C5H8N2O4S (P21/c): calculated and measured properties

### Volume
| source | value | notes |
|---|---|---|
| r²SCAN+rVV10 | 9.21 Å³/atom | calculated |
| experiment | 9.71 Å³/atom | 120 K, diffraction |